Cu2SnS3 (Imm2) by BEEF-vdW -> volume 21 Å³/atom [experiment: Cu2SnS3 (Cc): volume 20.11 Å³/atom (diffraction)]
BeCdS4Zn2 (P-42m) by DFT (PBEsol) -> formation energy -0.8 eV/atom
MgCd3O4 (P-43m), -0.75% uniaxial strain along [110] by HSE12 -> computed smallest direct gap 2.256 eV, energy relative to the unstrained cell 0.206 meV/atom, uniaxial stress, positive in tension -0.591 GPa
Sr2MgCd3In2Sn2 (C2) by DFT (PBEsol) -> formation energy -0.4 eV/atom
GeSb4Se7 (P-3m1), [1-100]–[0001] shear strain: +1.5% by HISS -> computed smallest direct gap 0.489 eV
ordered AuBS0.5TeSe0.5 (C2) by PET-MAD-S 1.6 (machine-learned potential) -> lowest optical phonon at the zone centre (negative if imaginary) 14.65 cm⁻¹
CdI2-type S2Si, +0.5% [11-20] uniaxial strain by PET-OMat-S+D3(BJ) (machine-learned potential) -> volume 18 Å³/atom [experiment: unstrained S2Si (I-42d): volume 21.34 Å³/atom (diffraction)]
Al2GaN3 (Immm), -0.8% [010] uniaxial strain by LDA (VWN) -> computed smallest direct gap 2.698 eV [experiment: Al2GaN3 (alloy, P63mc): band gap 4.87 eV (film, optical transmittance and reflectance)]